Simulation summary

rhombohedral MgZnO2 (magnesium zinc oxide) (space group R-3m, No. 166), under biaxial strain of +2% in the (0001) plane / GGA-PBEsol / lattice parameter along the a axis: 3.067 Å / length of lattice vector c: 14.43 Å / theoretical density: 5.154 g/cc / mean nearest-neighbour distance: 2.134 Å / shortest bond length from Mg to its first coordination sphere: 2.127 Å / longest Mg bond length in the first coordination shell: 2.127 Å
MoAlB MAB phase, pressurized to 5 GPa / r²SCAN / lattice parameter along the a axis: 3.184 Å / b: 13.86 Å / length of lattice vector c: 3.080 Å / theoretical density: 6.538 g/cc / mean nearest-neighbour distance: 2.145 Å / shortest bond length from Al to its first coordination sphere: 2.290 Å; vs experiment: MoAlB (Cmcm): a = 3.199, b = 13.922, c = 3.094 Å (single crystal, 293 K, single-crystal diffraction, on the paper's own axes); MoAlB (Cmcm) at ambient pressure: density = 6.373 g/cm³
orthorhombic Ti-Ta-Nb-Co compound TiTaNbCo9 (space group Amm2, No. 38), [001] axis strained uniaxially by -3% / GGA-PBE / lattice parameter along the a axis: 3.660 Å / b: 5.118 Å / length of lattice vector c: 14.95 Å / theoretical density: 10.11 g/cc / mean nearest-neighbour distance: 2.475 Å / shortest bond length from Ti to its first coordination sphere: 2.470 Å
monoclinic CsLiH4SO5 (space group Cm, No. 8), under biaxial strain of +3% in the (001) plane / GGA-PBE / lattice parameter along the a axis: 12.51 Å / b: 5.921 Å / length of lattice vector c: 4.711 Å / theoretical density: 2.580 g/cc / mean nearest-neighbour distance: 1.448 Å / shortest bond length from Li to its first coordination sphere: 1.967 Å; vs experiment: CsLiH4SO5 (Cm): a = 11.927, b = 5.67, c = 4.828 Å (diffraction structure determination, on the paper's own axes)
rhombohedral Ge3Ga2Te6 (space group R3m, No. 160), under biaxial strain of -2% in the (0001) plane / rev-vdW-DF2 / lattice parameter along the a axis: 4.026 Å / length of lattice vector c: 63.19 Å / theoretical density: 6.306 g/cc / mean nearest-neighbour distance: 2.795 Å / shortest bond length from Te to its first coordination sphere: 2.775 Å / longest Te bond length in the first coordination shell: 2.939 Å
triclinic H2SeO3 (space group P1, No. 1), pressurized to 6 GPa / r2SCAN+D3(BJ) / lattice parameter along the a axis: 3.924 Å / b: 5.005 Å / length of lattice vector c: 5.617 Å / theoretical density: 4.004 g/cc / mean nearest-neighbour distance: 1.204 Å / shortest bond length from O to its first coordination sphere: 0.994 Å; vs experiment: H2SeO3 (P212121) at ambient pressure: density = 3004 kg/m³ (288 K)
orthorhombic Pt4GeSi3 (space group Pmc21, No. 26), [010] axis strained uniaxially by -2% / r²SCAN / lattice parameter along the a axis: 3.661 Å / b: 11.79 Å / length of lattice vector c: 5.688 Å / theoretical density: 12.67 g/cc / mean nearest-neighbour distance: 2.425 Å / shortest bond length from Ge to its first coordination sphere: 2.485 Å
cubic Sr2ZnMoO6, pressurized to 4.5 GPa / GGA-PBE / lattice parameter along the a axis: 7.935 Å / theoretical density: 5.750 g/cc / mean nearest-neighbour distance: 2.105 Å
orthorhombic SnO (tin oxide) (space group Pmn21, No. 31), [001] axis strained uniaxially by +1% / PBE+D3(BJ) / lattice parameter along the a axis: 3.346 Å / theoretical density: 5.999 g/cc / mean nearest-neighbour distance: 2.152 Å / shortest bond length from O to its first coordination sphere: 2.152 Å / longest O bond length in the first coordination shell: 2.166 Å / average transverse strain: -0.210 %; vs experiment: unstrained SnO (tetragonal, P4/nmm): density = 6.446 g/cm³ (273 K)
monoclinic Zr2CN (space group C2/m, No. 12), [010] axis strained uniaxially by -1.6% / LDA / lattice parameter along the a axis: 12.24 Å / b: 3.156 Å / length of lattice vector c: 7.797 Å / theoretical density: 7.224 g/cc / mean nearest-neighbour distance: 2.259 Å / shortest bond length from C to its first coordination sphere: 2.248 Å
HfZrCN (space group R3m), -1.6% biaxial strain in the (0001) plane / GGA-PBEsol / lattice parameter along the a axis: 3.189 Å / length of lattice vector c: 16.05 Å / theoretical density: 10.42 g/cc / mean nearest-neighbour distance: 2.263 Å / shortest bond length from Zr to its first coordination sphere: 2.281 Å / longest Zr bond length in the first coordination shell: 2.304 Å
trigonal BiTe (bismuth telluride) (space group P-3m1, No. 164) / PBE+D3(BJ) / lattice parameter along the a axis: 4.425 Å / length of lattice vector c: 23.83 Å / theoretical density: 8.299 g/cc / mean nearest-neighbour distance: 3.102 Å / minimum pair distance r_min around Bi sites: 3.061 Å; vs experiment: a = 6.47 Å (298 K), density = 8.16 g/cm³ (tsumoite, hexagonal)
trigonal CoAu2InSb (cobalt gold indium antimonide) (space group P3m1, No. 156) / GGA-PBE / lattice parameter along the a axis: 4.473 Å / length of lattice vector c: 6.203 Å / theoretical density: 10.65 g/cc / mean nearest-neighbour distance: 2.745 Å
wurtzite ZnO (space group P63mc, No. 186), under biaxial strain of -1.6% in the (0001) plane / GGA-PBEsol / lattice parameter along the a axis: 3.178 Å / length of lattice vector c: 5.298 Å / theoretical density: 5.832 g/cc / mean nearest-neighbour distance: 1.959 Å / shortest bond length from O to its first coordination sphere: 1.959 Å / longest O bond length in the first coordination shell: 1.963 Å; vs experiment: unstrained ZnO (P63mc): density = 5.606 g/cm³ (bulk); unstrained ZnO (wurtzite, P63mc): a = 3.249, c = 5.206 Å (298 K, time-of-flight neutron powder diffraction)
orthorhombic La-Mn-In-Ga compound La11Mn4In5Ga4 (space group Cmmm, No. 65) / GGA-PBE / lattice parameter along the a axis: 14.68 Å / b: 21.91 Å / length of lattice vector c: 4.006 Å
trigonal WNbS3Te (space group P3m1, No. 156) / PBE+D3(BJ) / lattice parameter along the a axis: 3.230 Å / length of lattice vector c: 12.77 Å / theoretical density: 7.202 g/cc / mean nearest-neighbour distance: 2.501 Å / shortest bond length from W to its first coordination sphere: 2.424 Å / longest W bond length in the first coordination shell: 2.424 Å